Simulation summary

DFT-HSE06 predicts that RbRa4F10 [I4/mmm] has a computed band gap of 0.00 eV.
DFT-r2SCAN gives MnPd8In2 [C2/m, no. 12] a computed band gap of 0.00 eV.
DFT-HSE06 gives K3Pu2O7 [I4/mmm] a computed band gap of 0.00 eV.
DFT-HSE06 predicts that RbC6O2Br4 [P212121] has a computed band gap of 1.31 eV.
r2SCAN+rVV10 predicts that Na3Sr2YbBiAs2 [Amm2] has a computed band gap of 0.00 eV.
DFT-HSE06 gives C12H14CaN8 [P2_1/c, no. 14] a computed band gap of 5.21 eV.
DFT-HSE06 gives D-type erbium disilicate (remark: 4f levels left out) a computed band gap of 6.73 eV.
DFT-HSE06 gives C42H24N4 [P-1] a computed band gap of 0.85 eV.
DFT-r2SCAN predicts that LaRhP [P2_13, no. 198] has a computed band gap of 0.00 eV. As measured, LaRhP (phase not stated) has a band gap of 0 eV (a metal, no gap).
DFT-HSE06 predicts that Cr2V2OF6 [Fd-3m, no. 227] has a computed band gap of 2.16 eV.
r2SCAN+rVV10 gives Ac2Ni2I [P-6m2] a computed band gap of 0.00 eV.
DFT-HSE06 gives Pd6Au3In [P21/m] a computed band gap of 0.00 eV.
DFT-HSE06 predicts that RbPCl6 [C2/c, no. 15] has a computed band gap of 3.32 eV.
DFT-HSE06 gives Bi6Ti3WO18 [P1, no. 1] a computed band gap of 3.55 eV.
DFT-HSE06 gives fergusonite cerium niobate a computed band gap of 2.90 eV. Experimentally, CeNbO4 (C2/c) has a band gap of 3.25 eV (monoclinic fergusonite, powder, 300 K, diffuse reflectance).
r2SCAN+rVV10 gives ordered In0.75Ga0.25Bi [P-43m, no. 215] a computed band gap of 0.00 eV.